A 2D slab of HfWSTe₃ was studied in r2SCAN meta-GGA, where its calculated E_gap equals 0.00 eV.

Within DFT (PBE), Al₂W₃TiC₂ in P3m1, trigonal is found to have a calculated E_gap of 0.00 eV.

Within HSE06@PBE, ordered GaTe₀.₅Se₀.₅ in P-6m2, hexagonal (ε_[1-100] = -1%, uniaxial) is found to have a calculated E_gap of 0.77 eV. Experimentally, GaTe0.5Se0.5 (alloy, monoclinic, C2/m) has a band gap of 1.8 eV (nanostructure, photoluminescence).

K2SnGeCl6 in Pm (-0.75% biaxial strain in the (100) plane) was studied in HSE06@PBE, where its calculated E_gap equals 3.88 eV.